Calculated properties

HSE06 run on EuAgSeF in P4/nmm, no. 129, +1% [110] uniaxial strain (remark: doubtful) finished: calculated electronic band gap = 1.25 eV; vs experiment: unstrained EuAgSeF (P4/nmm): band gap 2.11 eV (powder, diffuse reflectance spectroscopy)
LDA run on CaAsPN4 in Cc finished: calculated electronic band gap = 3.01 eV
HISS run on CsBa2O6At in R-3, no. 148, in the unit cell of RbBa2O6At finished: calculated electronic band gap = 4.31 eV
HSE06 run on In2GaAsPSb in Cm, no. 8, applied [100]–[010] shear of +3.38% finished: calculated electronic band gap = 0.44 eV
PBEsol run on ordered RbNa0.5Li0.5Se in P-4m2, no. 115 finished: calculated electronic band gap = 2.17 eV
PBEsol run on ordered In0.5Ga0.25Al0.25P in Pm, no. 6, -3% uniaxial deformation along [010], cell otherwise fixed finished: calculated electronic band gap = 0.85 eV; vs experiment: unstrained In0.5Ga0.25Al0.25P (alloy, F-43m): band gap 2.25 eV (disordered alloy, at direct-indirect crossover composition)
HISS run on Hf2Cr3Mn in R-3m, +3.6% uniaxial strain along [11-20], other dimensions held finished: calculated electronic band gap = 0.00 eV
HSE06 run on NaYIn2Cl6 in R3, on the lattice of NaScIn2Cl6 finished: calculated electronic band gap = 4.49 eV
HSE06 run on LaCuO2 in P6_3/mmc, no. 194, (0001) biaxial strain, ε = -0.5% finished: calculated electronic band gap = 3.92 eV
PBEsol run on Mg2La3Ga in Cmmm, no. 65 finished: calculated electronic band gap = 0.00 eV
r2SCANh run on RbClF2 in R-3m, on the lattice of CsClF2 finished: calculated electronic band gap = 4.96 eV
optB88-vdW run on PtCoO2 in R-3m, +4.5% shear strain between [1-100] and [11-20] finished: calculated electronic band gap = 0.00 eV; vs experiment: unstrained PtCoO2 (delafossite 3R, R-3m): band gap 0 eV (metallic, no gap)
DD-r2SCANH run on CaHgIn2F10 in P-1, no. 2 finished: calculated electronic band gap = 7.62 eV
r2SCAN+rVV10 run on NaBaAgSnSe4 in I-4, no. 82 finished: calculated electronic band gap = 1.15 eV
TPSSh run on AlGa2PAs2 in I-4m2, no. 119, +2% [100] uniaxial strain finished: calculated electronic band gap = 1.87 eV
HSE06 run on HfCdGa2 in P4/mmm, no. 123 finished: calculated electronic band gap = 0.00 eV
PBEsol run on ordered In0.75Al0.25Bi in P-4m2, no. 115, in the unit cell of In3AlSb4 finished: calculated electronic band gap = 0.00 eV
HSE06 run on CoPt7 in Fm-3m finished: calculated electronic band gap = 0.00 eV
HISS run on V2RhC in R-3m, no. 166 finished: calculated electronic band gap = 0.00 eV
HSE06 run on LiAlI4 in I-4, no. 82 finished: calculated electronic band gap = 4.71 eV
evGW0@PBEsol run on ordered Mg0.75Zn0.25GeO3 in C2, no. 5 finished: calculated electronic band gap = 5.12 eV
HSEsol run on Mn2Au3Cu in P4/mmm (remark: doubtful: it relaxed to a cell whose proportions differ from the given one's by over 8%) finished: calculated electronic band gap = 0.00 eV
HSE12s run on InGaN2 in Cm finished: calculated electronic band gap = 1.71 eV; vs experiment: In0.5Ga0.5N (alloy, wurtzite, P63mc): band gap 1.75 eV (film, 295 K, optical absorption)
HSE06 run on KAgSe in P4/nmm, no. 129, applied [001]–[110] shear of +3.6% finished: calculated electronic band gap = 1.36 eV